First-principles data

Calculations on an ultrathin sheet of niobium disulfide (NbS2) with DFT (PBEsol) yield a work function Φ of 6.10 eV.
Calculations on tetragonal magnesium acetylide (MgC2) [I4/mmm] with DFT (PBEsol) yield an average volume per atom of 12.0 Å³ per atom.
Calculations on orthorhombic ZrTa3C4 [Pmmm] with r2SCAN meta-GGA (remark: doubtful: it includes the strain energy of another functional's geometry) yield an E_f of -0.82 eV per atom.
Calculations on rhombohedral Sn2SSe [R-3m] with SevenNet-0 (machine-learned potential) yield an average volume per atom of 26.4 Å³ per atom.
With DFT (PBEsol), we obtain for a sheet of PbBr2 a computed lowest direct bandgap of 3.073 eV.
With DFT (PBEsol), we obtain for rhombohedral W3Mo4 [R3m] an a of 2.973 Å, a lattice parameter c of 43.66 Å, a mass per unit volume of 13.94 g/cm³ and a nearest-neighbor distance averaged over all atoms of 2.690 Å.
Calculations on Au4Al5Ga3 [P-42m] with DFT (PBE) yield a near-Fermi-level density of states (DOS, window half-width ≈ 0.4 eV) of 0.335 states/eV per atom.
With r2SCAN meta-GGA, we obtain for orthorhombic Nb2WMoO8 [Pmmm] a computed band gap of 0.00 eV.
With rev-vdW-DF2, we obtain for alpha-tin [Fd-3m] an average volume per atom of 36.1 Å³ per atom. Experiment gives it a volume of 34.19 Å³/atom (diffraction).
Calculations on cubic zirconium silicate (ZrSiO4) [F-43m] with DFT (PBE) yield a CBM effective mass of 0.67 m0.
Calculations on tetragonal TlPbI2Br [P4/mmm] with DFT-LDA (remark: doubtful: it includes the strain energy of another functional's geometry) yield a structural energy difference relative to the Pmmm form of 54.56 meV per atom.
Calculations on rhombohedral BaHfN2 [R3m] (-1.2% biaxial strain in the (0001) plane) with DFT-LDA yield a computed band gap of 1.70 eV. Experiment gives unstrained BaHfN2 (P4/nmm) a band gap of 2.17 eV (polycrystal, optical absorption edge).
Calculations on monoclinic lithium niobate (LiNbO3) [C2/m] with DFT (PBEsol) yield a shortest Nb nearest-neighbor distance of 1.944 Å.
With DFT (PBEsol), we obtain for monoclinic InGaAl2P4 [Cm] an E_f of -0.43 eV per atom.
Calculations on cubic GeSiO4 [F-43m] (on the lattice of SnSiO4) with DFT-LDA yield a CBM effective mass of 0.35 m0.
Calculations on rhombohedral BiRuO3 [R3c] with SevenNet-0 (machine-learned potential) (remark: doubtful: it relaxed to a cell whose proportions differ from the given one's by over 8%) yield a C44 of 35.06 GPa, a polycrystalline Poisson's ratio ν (Hill average) of 0.393, an isotropic aggregate V_P of 4.076 km/s, an aggregate shear-wave velocity V_S of 1.708 km/s and an elastic Debye temperature θ_D of 244.1 K.
Calculations on hawleyite (cadmium sulfide) (+4.5% shear strain between [001] and [110]) with GLLB-SC yield a computed band gap of 2.23 eV. Experiment gives unstrained CdS (sphalerite, F-43m) a band gap of 2.4 eV.
Calculations on rhombohedral In2PAs [R3m] with PET-MAD-S 1.6 (machine-learned potential) yield an average volume per atom of 27.0 Å³ per atom.
With DFT (PBE), we obtain for MnCoNi2 [F-43m] a near-Fermi-level density of states (DOS, window half-width ≈ 0.2 eV) of 1.460 states/eV per atom, an average v_F of 1.481 10⁵ m/s, a near-E_F spin polarization of -55.04 % and a maximum atom-resolved spin moment of 3.073 μ_B.
Calculations on an ultrathin sheet of ZrSn2Se6 with PET-OMat-S (machine-learned potential) yield an E_f of -0.65 eV per atom.
With PET-OMAD-S (machine-learned potential), we obtain for hexagonal HfNb3N4 [P-6m2] a bulk modulus of 278 GPa.
With DFT (PBE), we obtain for a sheet of InGaSe2 (+3.2% uniaxial strain along a shortest lattice vector) (remark: doubtful) an EA of 4.28 eV.
Calculations on tetragonal Pb4FeRuTa2O12 [I4/mmm] with optB86b-vdW yield a net magnetic moment μ of 0.30 μB per atom.
With DFT (PBE), we obtain for monoclinic SnCdO2 [Cm] (Cm order with 33% unlike pairs) an E_f of -1.11 eV per atom.